DFT results

Sr₆SbP₅ in P31m, trigonal was studied in PBEsol, where its average volume per atom equals 29.1 Å³ per atom. Within r2SCAN, PdRu6Sn4 in P3m1 (at 6 GPa) (remark: doubtful) is found to have an average volume per atom of 16.5 Å³ per atom. Within r2SCAN, nickel carbide (Ni₃C) in P6₃22, hexagonal is found to have an average volume per atom of 9.6 Å³ per atom. Sn₄Ge₅Si₅ in R3m, rhombohedral ((0001) plane strained biaxially by +1%) was studied in vdW-DF2, where its average volume per atom equals 28.6 Å³ per atom. carbon diselenide (CSe₂) in P4₂/mnm, tetragonal was studied in r2SCAN+D3(BJ), where its average volume per atom equals 30.7 Å³ per atom. Within r2SCAN, AgRhGeS₄ in Imma, orthorhombic is found to have an average volume per atom of 18.8 Å³ per atom. CaAu₂Se₄ in I4₁/a, tetragonal (under 1 GPa pressure) was studied in r2SCAN-L, where its average volume per atom equals 23.9 Å³ per atom. RhPt2Cu4Ni in I4/mmm (-1.5% biaxial strain in the (001) plane) was studied in PBEsol, where its average volume per atom equals 12.4 Å³ per atom. ScCsSe₂O₈ in P3̄m1, trigonal was studied in MACE-MPA-0 (machine-learned potential), where its average volume per atom equals 19.9 Å³ per atom. Within r2SCAN, ordered Hf₀.₅Ti₀.₅MoO₅ in P1̄, triclinic is found to have an average volume per atom of 15.3 Å³ per atom. strontium orthogermanate (Sr₂GeO₄) in Ama2, orthorhombic was studied in rigid-ion Morse (force field), where its average volume per atom equals 16.2 Å³ per atom. chlorotrifluoromethane (CClF₃) in Cmc2₁, orthorhombic (under 3 GPa pressure) was studied in HSE06+D3, where its average volume per atom equals 13.5 Å³ per atom. Within r2SCAN+rVV10+SOC, calcium iodide (CaI₂) in Pnma, orthorhombic is found to have an average volume per atom of 40.5 Å³ per atom. Within CHGNet 0.3.0 (machine-learned potential), Ba2HfZrF12 in C222 is found to have an average volume per atom of 15.6 Å³ per atom. Within PBEsol, Sr₂BiSbO₂S₃ in P1, triclinic (remark: doubtful: it relaxed to a cell whose proportions differ from the given one's by over 8%) is found to have an average volume per atom of 21.7 Å³ per atom. In experiments on ZrGeTe4 (Cmc21) at ambient pressure, the volume is 29.04 Å³/atom (150 K, diffraction). ZrGeTe₄ in Cmc2₁, orthorhombic (under 1.5 GPa pressure) was studied in rev-vdW-DF2, where its average volume per atom equals 28.2 Å³ per atom.